At the TPSS level, a Bi dopant on a Ru site (Bi_Ru) in tetragonal RuIrO4 (P-421m) (1 in 4) shows a density of electronic states g(E) within roughly 0.4 eV on either side of the Fermi level of 0.519 states/eV per atom.

According to HSE06@PBE, the (11-20) surface of PbSnSSe (R3m) (8.4 Å film) has an EA of 3.3 eV.

According to PBEsol, a F dopant on an O site (F_O) (3-fold site) in rhombohedral ordered Mg0.5Zn0.5GeO3 (R3) (1 in 24) has a substitution energy of 1.2 eV.

According to PBE+D3(BJ), a 2D slab of rhombohedral BiSbSe3 (R3m) (1 layer) has a ΔH_f of -0.3 eV per atom.

According to r2SCAN, cubic perovskite CsCdBr3 (Pm-3m) has a volume of 34 Å³ per atom. Experimentally, it has a volume of 30.28 Å³/atom (diffraction).

At the vdW-DF-cx level, the (0001) surface of TaGe2 (P6222) (9.1 Å film) (remark: doubtful: it includes the strain energy of another functional's geometry) shows a γ_surf of 2.1 J m⁻².

According to PBE, the (001) surface of W (Pm-3n) (3.1 Å film) (remark: doubtful: it includes the strain energy of another functional's geometry) has a γ_surf of 3.5 J m⁻². Experimentally, W (Im-3m) has a mean surface energy of 2.9 J/m² (crystal-vapor).

According to PBE, orthorhombic Cs2PbSnI5Cl (Pmmm) has a ΔH_f of -1.1 eV per atom.

According to PBE, tetragonal LaScSi (I4/mmm) has a density of electronic states g(E) within roughly 0.2 eV on either side of the Fermi level of 1.284 states/eV per atom.

According to optB88-vdW, a neutral Co antisite on the Al site (Co_Al) in tetragonal CuCoAl2 (P4/mmm) (32-atom cell, from the pure elements) (remark: doubtful: it includes the strain energy of another functional's geometry) has a formation energy of 1.0 eV.

According to r2SCAN, rhombohedral PdPtSTe (R3m) has a density of electronic states g(E) within roughly 0.4 eV on either side of the Fermi level of 0.512 states/eV per atom.

At the PBEsol level, the (001) surface of PbI2 (P42/mnm) (9.5 Å film) shows a γ_surf of 0.2 J m⁻².

At the PET-OMat-S+D3(BJ) (machine-learned potential) level, a neutral C vacancy in Ga2CS (Cm) (under +3.6% of biaxial strain in the (10-10) plane (on the ordered crystal's own axes), 32-atom cell, from the pure elements) shows a formation energy of 0.4 eV.

According to r²SCAN+SOC, the (001) surface of rock-salt HfC (Fm-3m) (11.6 Å film) has a γ_surf of 1.9 J m⁻². Measurements on HfC (phase not stated) find a mean surface energy of 1.825 J/m² (1773 K, multiphase equilibrium).

At the PBEsol level, a film, in (100) orientation, of AgIn (about 7 Å thick (on the ordered crystal's own axes)) shows a density of electronic states g(E) within roughly 0.2 eV on either side of the Fermi level of 0.396 states/eV per atom.

According to PBEsol, Zn substituting for As (site 2 of 2) in NiAs (Cm) (1 in 18) has an a of 6.192 Å, a unit-cell edge length b of 10.73 Å, a c lattice constant of 4.980 Å, an average distance from the dopant site to its 6 nearest neighbors of 2.539 Å and a per-atom volume change ΔV/V_0 of -0.457 %.